{"formula": "Na5Cu3(PO4)4", "sg": "P-1", "xc": "r2SCAN", "volume [Å³/atom]": 11.8}
{"formula": "ZrHg₃Te₂Br₆", "sg": "C2/m", "xc": "r2SCAN+rVV10", "volume [Å³/atom]": 32.5}
{"formula": "Pd₄Y₃Ge₄", "sg": "Immm", "xc": "r2SCAN", "volume [Å³/atom]": 19.4}
{"formula": "TiBr2Cl", "sg": "Amm2", "xc": "r2SCAN+U+rVV10", "volume [Å³/atom]": 27.7}
{"formula": "Tl2CaO2", "sg": "R-3m", "xc": "r2SCAN+rVV10", "volume [Å³/atom]": 18.9}
{"formula": "Zn₂K₃RbH₈", "sg": "P3̄m1", "xc": "r2SCAN", "volume [Å³/atom]": 18.8}
{"formula": "ZnPdY", "sg": "Pnma", "xc": "r2SCAN", "volume [Å³/atom]": 19.4}
{"formula": "NaAgGa2O4", "sg": "I-4", "xc": "r2SCAN", "volume [Å³/atom]": 13.2}
{"formula": "Ca3Pd4Ga4", "sg": "I-43m", "xc": "r2SCAN", "volume [Å³/atom]": 20.8}
{"formula": "AgCu₅P", "sg": "P4/mmm", "xc": "r2SCAN", "volume [Å³/atom]": 13.2}
{"formula": "Ba₃Sb₂O", "sg": "Pbam", "xc": "r2SCAN+rVV10", "volume [Å³/atom]": 33.5, "experiment": "volume = 33.35 Å³/atom (293 K, diffraction)"}
{"formula": "Y2Ru3Si5", "sg": "Ibam", "xc": "r2SCAN", "volume [Å³/atom]": 16.2}
{"formula": "Rh₂NiMg₃", "sg": "Cmmm", "xc": "r2SCAN", "volume [Å³/atom]": 14.4}
{"formula": "AgBaF₄", "sg": "C2/c", "xc": "r2SCAN", "volume [Å³/atom]": 16.3}
{"formula": "C₁₂H₁₇NO₂S₄", "sg": "P1̄", "xc": "r2SCAN+rVV10", "volume [Å³/atom]": 9.8}
{"formula": "Pt₇Co₂", "sg": "Fmmm", "xc": "r2SCAN", "volume [Å³/atom]": 14.5}